- Cu2FeSiTe4 [Fmm2]: PBE+U net magnetic moment μ 0.00 μB per atom
- Ni₂PBr [P3m1]: DFT (PBE) net magnetic moment μ 0.24 μB per atom
- Ag₆NiCo₆Si₂ [Fd3̄m]: DFT (PBE) net magnetic moment μ 0.00 μB per atom
- LaSc2RuO6 [R3]: HSE06+D3(BJ)-ATM net magnetic moment μ 0.10 μB per atom
- MnW₂B₂ [P4/mbm]: DFT-LDA net magnetic moment μ 0.34 μB per atom
- Bi₂GdO₄Br [P4/mmm]: DFT (PBE) net magnetic moment μ 0.88 μB per atom
- VO₂ [Imma]: DFT (PBE) net magnetic moment μ 0.33 μB per atom
- FeCoNi [I4mm], +2% biaxial strain in the (100) plane: DFT (PBEsol) net magnetic moment μ 1.66 μB per atom [expt.: unstrained Fe0.333Co0.333Ni0.333 (alloy, Fm-3m): saturation moment per atom = 1.702 μB (5 K, SQUID magnetometry)]
- Cr₁₃Lu₃B₂ [P6/mmm]: DFT (PBE) net magnetic moment μ 0.00 μB per atom
- Mn₃CuO₂F₆ [P2₁/c]: r2SCAN meta-GGA net magnetic moment μ 1.15 μB per atom
- CrSr₂As₂O₉ [P2₁/m]: r2SCAN meta-GGA net magnetic moment μ 0.14 μB per atom
- GeFe2O4 [Fd-3m], at 12 GPa: revPBE net magnetic moment μ 1.14 μB per atom
- spinel Cr₂CdS₄ [Fd3̄m]: HSEsol net magnetic moment μ 0.86 μB per atom [expt.: saturation moment per atom = 0.8571 μB]
- cubic RuBaO₃: DFT (PBEsol) net magnetic moment μ 0.32 μB per atom [expt.: saturation moment per atom = 0.16 μB (3C cubic perovskite)]
- double perovskite MoCoBa₂O₆: DFT (PBE) net magnetic moment μ 0.30 μB per atom
- BeCu₂Ni [P4/mmm], at the lattice parameters of NiCu₂Zn: PW91 net magnetic moment μ 0.00 μB per atom
- VCaLiO₄ [Cmcm]: PBE+U net magnetic moment μ 0.00 μB per atom
- SrNi2AuGa [P4/nmm]: DFT (PBE) net magnetic moment μ 0.00 μB per atom
- K4NaCrO4 [Pmmn]: r2SCAN meta-GGA net magnetic moment μ 0.30 μB per atom
- VCrFeO₆ [P4₂nm]: PBE+U net magnetic moment μ 0.33 μB per atom
- SnTiMn₄O₈ [I4̄m2]: PBE+U net magnetic moment μ 0.00 μB per atom
- TaTiS4, sheet: DFT (PBE) net magnetic moment μ 0.11 μB per atom
- Cr₈Zn₃MnO₁₆ [C222]: r2SCAN meta-GGA net magnetic moment μ 0.18 μB per atom
- ZrCoSc₂O₆ [Fm3̄m]: DFT (PBE) net magnetic moment μ 0.05 μB per atom
- Co₃V [I4/mmm]: DFT (PBE) net magnetic moment μ 0.56 μB per atom
- B2 FeRh [Pm-3m], -4.5% biaxial strain in the (001) plane: DFT (PBEsol) net magnetic moment μ 1.99 μB per atom [expt.: unstrained FeRh (CsCl-type, Pm-3m): saturation moment per atom = 1.85 μB (polycrystal, 52.0 at.% Rh; high-temperature ferromagnetic phase, extrapolated to 0 K, magnetization)]
- LiCrF4 [I41/amd]: PBE+U net magnetic moment μ 0.50 μB per atom
- Cd₄Pd₂Gd [P4₂/mnm]: PBE+U net magnetic moment μ 1.03 μB per atom
- RuSrO₃ [Imma], at p = 5 GPa: DFT (PBEsol) net magnetic moment μ 0.34 μB per atom [expt.: RuSrO3 (orthorhombic) at ambient pressure: saturation moment per atom = 0.28 μB (low temperature)]
- Sn₂VS₃Se₃ [P3m1], -1.2% uniaxial strain parallel to [11̄00]: DFT-LDA net magnetic moment μ 0.11 μB per atom
- RuV₂CoO₆ [R3]: r2SCAN meta-GGA (remark: doubtful) net magnetic moment μ 0.50 μB per atom
- RbMnVF6 [Imma]: PBE+U net magnetic moment μ 0.00 μB per atom